Simulation summary

Q: What does DFT-PBEsol give for a film, in (11-20) orientation, of PdLi (around 10 angstroms thick, outermost lithium swapped out for zinc)?
A: The mean distance to the nearest neighbour is 2.581 Å, the height between the outermost atoms is 8.236 Å and the distance from a replaced site to the nearest atom of the rest of the film is 2.579 Å.

Task: estimate the DFT (LDA) result for YSb (Immm).
Answer: volume 27.8 Å³ per atom
In the lab, YSb (Fm-3m) shows a volume of 29.28 Å³/atom (diffraction).

Task: estimate the DFT-PBEsol result for a neutral vacancy on the O sublattice (next to 1 Nb and 2 Ta) in NbTaO5 (Pm) (28 atoms per supercell, pure elements as reference).
Answer: formation energy 5.81 eV

Task: estimate the r2SCAN+D3(BJ) result for a 2D sheet of SnSSe (P21/m) (layer count 2).
Answer: ionization potential 6.40 eV

Q: What does DFT-r2SCAN give for the (0 1 0) facet of YLaO3 (P21/m) (thickness t = 5.6 Å)?
A: The electron affinity is 0.99 eV.

Task: estimate the PBE+D3(BJ) result for a 2D sheet of BiTeCl (P63mc) (layer count 3) (remark: doubtful).
Answer: electron affinity 3.93 eV

Task: estimate the DFT-r2SCAN result for Cd2SeS (P-4m2).
Answer: transverse speed of sound in a polycrystal 1.771 km/s and elastic Debye temperature 197.8 K

Task: estimate the optB88-vdW result for the (0 1 0) facet of HfTiCrN3 (Imm2) (thickness t = 8.6 Å) (remark: doubtful: it includes the strain energy of another functional's geometry).
Answer: surface energy 1.47 J/m²

Task: estimate the DFT (LDA) result for the (11-20) facet of hcp Rh (P63/mmc) (thickness t = 9.5 Å) (remark: doubtful: it includes the strain energy of another functional's geometry).
Answer: surface energy 3.03 J/m²

Task: estimate the DFT-r2SCAN result for InTlAg2I4 (I422) (remark: doubtful: it includes the strain energy of another functional's geometry).
Answer: formation energy -0.57 eV per atom

Q: What does DFT (LDA) give for the (0 1 0) facet of BiSb3Se2Te4 (Cm) (thickness t = 4.2 Å)?
A: The ionization potential is 5.26 eV.

Q: What does DFT-PBEsol give for HfSiC2 (R3m) (remark: without LO-TO splitting)?
A: The highest zone-center phonon frequency is 781 cm⁻¹.

Q: What does DFT-PBE give for HfGeO4 (I41/a)?
A: The formation energy is -2.60 eV per atom.

Task: estimate the DFT (LDA) result for the (10-10) surface of CuO (P63mc) (10.8 Å film).
Answer: density of states within about 0.2 eV of the Fermi level 1.028 states/eV per atom

Q: What does PET-OMat-S (machine-learned potential) give for the (0 1 0) facet of Pt2GeSi (Pmc21) (thickness t = 12.2 Å)?
A: The surface energy is 1.49 J/m².

Task: estimate the DFT (LDA) result for B substituting for C (site 2 of 2) in Si2CGe (P3m1) (25% B).
Answer: density of states within about 0.4 eV of the Fermi level 0.169 states/eV per atom